- willemite-II N4Si3 in I-43d: DFT-HSE06 computed electronic band gap 5.52 eV; vs measured: N4Si3 (amorphous): band gap 5.0 eV (stoichiometric)
- GeO3Zn in C2/m: DFT-PBE avg. NN distance at the Ge site (6 neighbors) 1.959 Å
- β-tin Ge in I41/amd: revTPSS DOS within ~0.2 eV of EF 0.372 states/eV per atom, Fermi velocity averaged over the Fermi surface 13.99 10⁵ m/s
- C3GeSi2 in P3m1: DFT-HSE06 computed minimum direct band gap 4.277 eV
- NTa in P-62m: DFT-PBEsol formation energy from the elements -1.37 eV atom⁻¹; vs measured: NTa (hexagonal): formation enthalpy -251 kJ/mol (298 K)
- WMoS4, sheet, -1% biaxial strain in its plane: DFT-PBE ⟨dNN⟩ 2.408 Å, thickness between the outermost atoms 3.157 Å, d_min(S–first shell) 2.405 Å, longest S–neighbour distance in the first coordination sphere 2.414 Å
- wurtzite InP in P63mc: DFT-PBEsol lowest zone-centre optic mode frequency (negative when imaginary) 51.42 cm-1
- ordered Na2Mo0.5W0.5O4 in F-43m, under uniaxial strain of +2.4% in the [110] direction, other dimensions fixed: optB88-vdW computed minimum direct band gap 4.488 eV
- AgIn in Pm, +0.8% biaxial strain in the (001) plane: SevenNet-l3i5 (machine-learned potential) V/N 21.6 Å³ per atom
- ordered Sn0.5Ge0.5S2, 2D form, in the unit cell of SnGeSe4: DFT-PBE E_vac − E_VBM 6.86 eV
- Hf5N8Si in R-3m, at 5 gigapascals: HSE06@PBE computed minimum direct band gap 2.435 eV
- Ba2SiN2Cl2 in C2/m: DFT-PBE ΘD (elastic) 210.4 K
- CrAlHfN3 in I4mm: DFT-PBEsol formation energy from the elements -1.23 eV atom⁻¹
- 1T-PtSe2 in P-3m1, strained +1.5% in shear between [1-100] and [0001]: PBE+D3(BJ) ⟨dNN⟩ 2.524 Å, d_min(Pt–first shell) 2.524 Å, longest Pt–neighbour distance in the first coordination sphere 2.529 Å
- RhRu9 in P-6m2, under biaxial strain of -2% in the (0001) plane: SevenNet-0 (machine-learned potential) strain energy 5.686 meV atom⁻¹, mean in-plane stress (negative in compression) -2.987 GPa
- WAs in I41md: DFT-PBEsol density 13.40 g/cm3, ⟨dNN⟩ 2.546 Å, lattice parameter along the a axis 3.346 Å, unit cell dimension c 11.46 Å, avg. NN distance at the W site (6 neighbors) 2.547 Å
- AuBa2GaH8 in P4mm: PBE+D3(BJ) density 5.780 g/cm3, ⟨dNN⟩ 2.095 Å, lattice parameter along the a axis 3.793 Å, unit cell dimension c 10.97 Å, mean first-shell distance at the H site 2.454 Å
- O3W in P-42_1m, (001) in-plane biaxial strain of +2.4%, no out-of-plane cell relaxation: DFT-r2SCAN (remark: doubtful) hole effective mass (harmonic mean over directions) 1.893 m₀
- ordered Na0.75Li0.25NbO3 in C2, under biaxial strain of -1.5% in the (001) plane: DFT-r2SCAN hole effective mass (harmonic mean over directions) 4.166 m₀, strain energy 4.918 meV atom⁻¹, mean in-plane stress (negative in compression) -3.971 GPa
- monoclinic Ga2S3: DFT (LDA) V/N 20.4 Å³ per atom; vs measured: volume 21.34 Å³/atom (294 K, diffraction)
- BaClK3Se2 in P4/mmm: rev-vdW-DF2 (remark: doubtful) hole effective mass (harmonic mean over directions) 0.479 m₀
- C3Si2Ta in P3m1: rev-vdW-DF2 formation energy from the elements 0.53 eV atom⁻¹
- Cd2Zn3S5 in R3m: SevenNet-l3i5+D3(BJ) (machine-learned potential) formation energy from the elements -0.77 eV atom⁻¹
- OP2Si2 in Cmc2_1: DFT-PBE hole effective mass (harmonic mean over directions) 0.824 m₀, VRH shear modulus G 36.59 GPa, Hill-averaged Young's modulus 83.10 GPa, Poisson's ratio from the Hill-averaged bulk and shear moduli 0.136, aggregate compressional wave velocity VP 6.077 km/s